Calculated properties

When InAgLa2Te5 (Cmc2_1) is calculated with r2SCAN+rVV10, the electron density of states mass is 0.95 m_e, the effective density of conduction states at 300 K is 2.3e+19 per cm³, the distance to the next conduction band is 0.16 eV, the hole mass is 0.65 m_e, the hole density of states mass is 1.1 m_e and the effective density of valence states at 300 K is 3e+19 per cm³. When Ti2Ge (Pnma) is calculated with r2SCAN meta-GGA, the electrons per atom (filled shells, Ti 3d) is 2.9, the band centre from the Fermi level (filled shells, Ti 3d) is -1.51 eV, the electrons per atom (filled shells, Ge 4s) is 1.4, the band centre from the Fermi level (filled shells, Ge 4s) is -9.12 eV, the electrons per atom (filled shells, Ge 4p) is 3.3 and the band centre from the Fermi level (filled shells, Ge 4p) is -3.01 eV. We ran r2SCAN meta-GGA on Y2CS (P6_3/mmc) and found that its volume is 19.2 Å³/atom. When AgSb2 (P2_1/c) is calculated with r2SCAN+rVV10, the electron density of states mass is 0.48 m_e, the effective density of conduction states at 300 K is 8.4e+18 per cm³, the distance to the next conduction band is 0.00 eV, the hole mass is 0.30 m_e, the hole density of states mass is 0.69 m_e and the effective density of valence states at 300 K is 1.4e+19 per cm³. We ran r2SCAN shifted to the HSE06 gap on BiAg3S3 (R3c) and found that its refractive index at 589 nm (across c) is 3.28 and its refractive index at 589 nm (along c) is 3.18. We ran r2SCAN+U+rVV10 on CoCu2Br6 (Ibam) and found that its field gradient Vzz (Cu) is -11.5 ×10²¹ V/m², its field gradient's asymmetry (Cu) is 0.49, its quadrupole coupling size (Cu) is 61.2 MHz, its highest NQR line (Cu) is 31.8 MHz, its field gradient Vzz (Co) is 4.02 ×10²¹ V/m² and its field gradient's asymmetry (Co) is 0.11. We ran HSE06 hybrid DFT on ordered Rb0.5K1.5NaAs (P3m1) and found that its calculated band gap is 0.76 eV. When ZnMgLaGe2 (I-4m2) is calculated with r2SCAN meta-GGA, the absorption of a small sphere in water (400 to 700 nm) is 13 μm²/μm³ and the absorption of a small sphere in water (700 to 1350 nm) is 4.6 μm²/μm³. We ran r2SCAN meta-GGA on CoGeAs (P2_1/c) and found that its formation energy is -0.11 eV/atom. When La3In2Al4 (C2/m) is calculated with r2SCAN meta-GGA, the field gradient Vzz (In) is 1.94 ×10²¹ V/m², the field gradient's asymmetry (In) is 0.32, the quadrupole coupling size (In) is 36.2 MHz and the highest NQR line (In) is 5.98 MHz. When ordered Zr1.5Ti0.5Sn (Ibam) is calculated with r2SCAN meta-GGA, the states at Fermi level with spin-orbit coupling is 0.58 per eV per atom. When Sn3InAu3 (R-3) is calculated with r2SCAN meta-GGA, the electrons per atom (filled shells, Au 5d) is 9.6, the band centre from the Fermi level (filled shells, Au 5d) is -5.09 eV, the electrons per atom (filled shells, In 5s) is 1.4, the band centre from the Fermi level (filled shells, In 5s) is -5.36 eV, the electrons per atom (filled shells, In 5p) is 2.0 and the band centre from the Fermi level (filled shells, In 5p) is -4.09 eV. When C11H11N5O7 (P-1) is calculated with r2SCAN+rVV10, the volume is 9.6 Å³/atom. We ran r2SCAN meta-GGA on Ag8Rh (I4/mmm) and found that its absorption of a small sphere in water (400 to 700 nm) is 24 μm²/μm³ and its absorption of a small sphere in water (700 to 1350 nm) is 4.0 μm²/μm³. When Mn3Mg2O8 (Pmn2_1) is calculated with r2SCAN+U, the volume is 10.2 Å³/atom. We ran r2SCAN meta-GGA on PdYb2Ge6 (Amm2) and found that its states at Fermi level with spin-orbit coupling is 1.31 per eV per atom. When Ag2SrSi2 (I4/mmm) is calculated with r2SCAN meta-GGA, the mean interband ε2 from 800 to 2500 nm is 13. We ran r2SCAN+rVV10 on C11H14N2O4 (P-1) and found that its electron mass (at 18° from [10−1]) is 25 m_e and its electron mass (at 28° from the normal to the ac plane) is 47 m_e. We ran r2SCAN+rVV10 on C2H6AuO2PS2 (P-1) and found that its distance to the next valence band is 0.27 eV. We ran r2SCAN+rVV10 on C18H15Cl6NO5 (P1) and found that its formation energy is -0.33 eV/atom. When CdYbBaP2 (Cmc2_1) is calculated with r2SCAN+rVV10, the permittivity at 633 nm (ε1) is 12 and the permittivity at 633 nm (ε2) is 3.1. When NpU2Rb3Te6 (C2/m) is calculated with r2SCAN+rVV10, the largest spin moment within a sphere is 3.86 μB. We ran r2SCAN+U on TiNiMg30O32 (P4/mmm) and found that its net magnetic moment is 0.00 μB/atom. Experiment gives C9H5N (P-1) a volume of 11.57 Å³/atom (173 K, diffraction). When C9H5N (P-1) is calculated with r2SCAN+rVV10, the volume is 10.7 Å³/atom.